## TaNbCN in P3m1, point defect Pb_{Ta}, 1 in 9
GGA-PBE results
lattice constant a: 3.074 Å
lattice constant c: 5.504 Å
mean distance from the doped site to its 6 nearest neighbours: 2.449 Å
change in volume per atom: 2.717 %

## AgGaTe2 (silver gallium ditelluride) in I-42d, point defect Al_{Ga}, 1 in 8
r²SCAN results
lattice constant a: 6.365 Å
lattice constant c: 12.11 Å
mean distance from the doped site to its 4 nearest neighbours: 2.635 Å
change in volume per atom: 0.039 %

## TaSi2 in P3112, Sb substituting for Si, 1 in 18
GGA-PBEsol results
lattice constant a: 4.801 Å
lattice constant c: 6.605 Å
mean distance from the doped site to its 14 nearest neighbours: 2.913 Å
change in volume per atom: 2.342 %

## ScPO4 (scandium(III) phosphate) in I-4
GGA-PBEsol results
lattice constant a: 5.683 Å
lattice constant c: 8.041 Å
density: 1.789 g/cm³
mean distance to the nearest neighbour: 1.606 Å
mean distance from Sc to its 4 nearest neighbours: 1.945 Å
measured: ScPO4 (pretulite, I41/amd): density = 3.71 g/cm³ (calculated from X-ray cell)

## ScVAlAs in Pmn21
GGA-PBEsol results
lattice constant a: 3.737 Å
lattice constant b: 6.723 Å
lattice constant c: 5.187 Å
density: 5.040 g/cm³
mean distance to the nearest neighbour: 2.563 Å
shortest distance between two atoms: 2.514 Å

## Ba2ScTaO6 in P4/mmm, point defect N_{O} (next to 1 Ta), 1 in 24
GGA-PBE results
lattice constant a: 4.127 Å
lattice constant c: 8.425 Å
mean distance from the doped site to its nearest neighbour: 1.956 Å
change in volume per atom: 0.412 %

## η-AuSn4 in Ccce
r²SCAN results
lattice constant a: 6.492 Å
lattice constant b: 12.04 Å
lattice constant c: 6.535 Å
density: 8.737 g/cm³
mean distance to the nearest neighbour: 2.892 Å
shortest distance between two atoms: 2.892 Å
measured: a = 6.547, b = 11.757, c = 6.496 Å (X-ray diffraction, on the paper's own axes); AuSn4 (Aea2): density = 8.931 g/cm³ (297.8 K, specific gravity of alloy at this composition)

## WHf3Se8 in Pmm2, As substituting for Se (site 4 of 4), 1 in 16
r2SCAN+rVV10 results
lattice constant a: 3.571 Å
lattice constant b: 12.68 Å
lattice constant c: 6.258 Å
mean distance from the doped site to its 3 nearest neighbours: 2.620 Å
change in volume per atom: -1.283 %

## rhombohedral bismuth iron oxide in R3c
GGA-PBE results
lattice constant a: 5.619 Å
lattice constant c: 14.03 Å
measured: a = 5.581, c = 13.876 Å (rhombohedral perovskite, powder, calcined at 800 C, multiphase sample, XRD Rietveld)

## In2TeSe, As substituting for Te in a sheet, 1 in 9
GGA-PBEsol results
lattice constant a: 4.100 Å
height between the outermost atoms: 5.556 Å
mean distance from the doped site to its 3 nearest neighbours: 2.619 Å
change in area per atom: -2.276 %

## zircon-type lutetium(III) phosphate in I41/amd
GGA-PBEsol results
lattice constant a: 6.796 Å
lattice constant c: 5.952 Å
measured: a = 6.783, c = 5.947 Å (diffraction)

## ordered Mg0.75Zn0.25O in Pmm2, under +0.75% of biaxial strain in the (010) plane ({0001} on the underlying hexagonal axes)
GGA-PBEsol results
lattice constant a: 3.518 Å
lattice constant b: 4.208 Å
lattice constant c: 6.070 Å

## ZnSiN2 (zinc silicon nitride) in R3m, point defect C_{N} (next to 1 Si), under -1.2% of biaxial strain in the (0001) plane (on the ordered crystal's own axes), 1 in 14
GGA-PBEsol results
lattice constant a: 3.022 Å
lattice constant c: 15.67 Å
mean distance from the doped site to its nearest neighbour: 1.728 Å
change in volume per atom: 0.622 %

## Ga3PAs2 in P3m1
DFT-LDA results
lattice constant a: 3.915 Å
lattice constant c: 19.18 Å

## Sn2Si3C2Ge3 in Cm, Sb substituting for Sn (4-fold site), 1 in 6
GGA-PBEsol results
lattice constant a: 6.481 Å
lattice constant b: 3.743 Å
lattice constant c: 15.85 Å
mean distance from the doped site to its nearest neighbour: 2.202 Å
change in volume per atom: 0.647 %

## Y3Pt4 in R-3, point defect In_{Pt} (site 1 of 3), 1 in 16
r²SCAN results
lattice constant a: 13.32 Å
lattice constant c: 5.681 Å
mean distance from the doped site to its 8 nearest neighbours: 2.989 Å
change in volume per atom: 1.420 %

## GeBi3SbTe7 in P3m1, point defect As_{Te} (site 7 of 7), 4.76% As
r2SCAN+rVV10 results
lattice constant a: 4.323 Å
lattice constant c: 23.88 Å
mean distance from the doped site to its 3 nearest neighbours: 2.822 Å
change in volume per atom: -2.807 %

## ordered Sn0.125Si0.375Ge0.5 in Pmm2
GGA-PBEsol results
lattice constant a: 4.012 Å
lattice constant b: 8.036 Å
lattice constant c: 5.663 Å

## NbP2 (niobium diphosphide) in C2/m
GGA-PBEsol results
lattice constant a: 8.818 Å
lattice constant b: 3.241 Å
lattice constant c: 7.487 Å
density: 5.495 g/cm³
mean distance to the nearest neighbour: 2.447 Å
β of the conventional cell: 119.0 °
measured: density = 5.392 g/cm³ (X-ray)

## Zr3CN in R3c
GGA-PBE results
lattice constant a: 5.707 Å
lattice constant c: 15.95 Å

## R8 Si in R-3, As substituting for Si (site 2 of 2), 1 in 32
r²SCAN results
lattice constant a: 9.448 Å
lattice constant c: 5.666 Å
mean distance from the doped site to its 4 nearest neighbours: 2.461 Å
change in volume per atom: 0.543 %

## ordered Ba0.5Sr0.5TiO3 in P4mm, point defect P_{O} (site 2 of 4), 1 in 24
GGA-PBE results
lattice constant a: 3.949 Å
lattice constant c: 8.666 Å
mean distance from the doped site to its nearest neighbour: 2.269 Å
change in volume per atom: 5.165 %

## ordered Ga0.5Al0.5N in Pm, point defect C_{N} (site 3 of 8), 12.5% C
GGA-PBE results
lattice constant a: 5.529 Å
lattice constant b: 3.143 Å
lattice constant c: 10.62 Å
mean distance from the doped site to its 4 nearest neighbours: 1.999 Å
change in volume per atom: 1.323 %

## ZnSnO3 (zinc tin trioxide) in C2/m
GGA-PBE results
lattice constant a: 11.42 Å
lattice constant b: 3.250 Å
lattice constant c: 8.436 Å
density: 5.431 g/cm³
mean distance to the nearest neighbour: 2.003 Å
β of the conventional cell: 114.9 °

## RhCo3Si4 in R3, under +1.6% of biaxial strain in the (0001) plane ({111} on the underlying cubic axes)
GGA-PBE results
lattice constant a: 6.471 Å
lattice constant c: 7.767 Å

## β-AgMgSb in P4/nmm, Se substituting for Sb, 1 in 8
GGA-PBE results
lattice constant a: 4.463 Å
lattice constant c: 6.892 Å
mean distance from the doped site to its 9 nearest neighbours: 3.068 Å
change in volume per atom: 0.326 %

## CsCl-type CoFe, point defect B_{Co}, 1 in 16
GGA-PBEsol results
lattice constant a: 2.779 Å
mean distance from the doped site to its 8 nearest neighbours: 2.284 Å
change in volume per atom: -2.139 %

## half-Heusler ScNiSb
GGA-PBE results
lattice constant a: 6.116 Å
measured: a = 6.076 Å (half-Heusler, MgAgAs type, 300 K, powder X-ray diffraction)

## YNiAl in P31m, Li substituting for Ni (9-fold site), 1 in 9
r²SCAN results
remark: doubtful: the k-mesh, or the interpolation on it, may be too coarse
lattice constant a: 6.927 Å
lattice constant c: 3.976 Å

## GeSi2O6 in C222
GGA-PBE results
lattice constant a: 5.168 Å
lattice constant b: 9.101 Å
lattice constant c: 5.698 Å
density: 2.785 g/cm³
mean distance to the nearest neighbour: 1.638 Å
mean distance from Si to its 4 nearest neighbours: 1.624 Å

## Cs2LiInCl6 in Fm-3m, point defect O_{Cl}, 8.33% O
GGA-PBEsol results
lattice constant a: 10.15 Å
mean distance from the doped site to its 2 nearest neighbours: 2.030 Å
change in volume per atom: -1.871 %

## MoSi2-type FeAl2 in I4/mmm
GGA-PBEsol results
lattice constant a: 2.971 Å
lattice constant c: 8.475 Å
measured: a = 3.031, c = 8.496 Å (powder XRD)